KC4H4O5N2SF·H2O (P-1): theory against experiment

Volume
- calculated, r2SCAN+rVV10: 10.06 Å³/atom
- calculated, HSE06+D3: 10.42 Å³/atom
- measured: 10.62 Å³/atom (diffraction)